Simulation summary

When W2Mo2SSe7 [Cm] (+0.75% biaxial strain in the (100) plane) is calculated with r²SCAN+rVV10, the theoretical Eg is 0.85 eV.
When Mo2Se3Te [P3m1] (+1.6% biaxial strain in the (0001) plane, other dimensions held) is calculated with HSE06@PBE, the theoretical Eg is 1.07 eV. Experiment gives Mo2Se3Te (alloy, P63/mmc) an optical gap of 1.42 eV (1 layer, photoluminescence peak).
When Au₂In₂O₃S₃ [C2] (+1% biaxial strain in the (100) plane) is calculated with PW91, the theoretical Eg is 0.36 eV.
When NaS [P6₃/mmc] (started as NiAs type) is calculated with GGA-PBE, the theoretical Eg is 0.00 eV.
When 3R-MoS₂ [R3m] (+3.6% uniaxial strain along [11-20]) is calculated with GW (G₀W₀@PBE), the theoretical Eg is 1.10 eV.
When Si is calculated with DFT-LDA, the theoretical Eg is 0.45 eV. As measured, Si (Fd-3m) has a band gap of 1.11 eV (diamond, 298 K).
When BaSrZrNbO6 [P4mm] (-2.4% biaxial strain in the (100) plane) is calculated with GGA-PBE, the theoretical Eg is 0.00 eV.
We ran GLLB-SC on Al₂Ga₂InYP₆ [Cm] (-2.4% biaxial strain in the (010) plane) and found that its theoretical Eg is 2.16 eV.